Computed values

According to r2SCAN, HfO2 (Pca21) (-1.5% uniaxial strain along [001]) (remark: without LO-TO splitting) has a maximum zone-center phonon frequency (no LO-TO splitting) of 754 cm-1. Measurements on unstrained HfO2 (P21/c) find a highest zone-centre phonon of 773 cm⁻¹ (Raman scattering). At the r2SCAN level, TiPbSc₂O₆ (R3, rhombohedral) (+3.6% (0001) biaxial strain) shows a static k value of 41.